DFT results

formula & space group & theory & remark & top optical phonon [cm-1] & experiment \\
\hline
CsScSeTe & Fmmm, #69 & PET-OMAD-S (machine-learned potential) & without LO-TO splitting & 301 & - \\
Sc2RuFeO6 & R3, #146 & SevenNet-0 (machine-learned potential) & without LO-TO splitting & 518 & - \\
InAl2As2Sb & Imm2, #44 & MACE-MPA-0+D3(BJ) (machine-learned potential) & without LO-TO splitting & 345 & - \\
anti-CdI2-type Ti2O & P-3m1, #164 & GFN1-xTB (tight binding) & without LO-TO splitting & 345 & - \\
PdNi3Si4 & Pm, #6 & PET-OMat-S (machine-learned potential) & without LO-TO splitting & 404 & - \\
hexagonal MoTe2 & - & r2SCAN+rVV10 & without LO-TO splitting & 292 & highest zone-centre phonon 290 cm⁻¹ (micro-Raman) \\
ZnCdSn2O6 & Cm & SevenNet-l3i5 (machine-learned potential) & without LO-TO splitting & 622 & - \\
BaAl2HfO6 & R32, #155 & MACE-MPA-0 (machine-learned potential) & without LO-TO splitting & 739 & - \\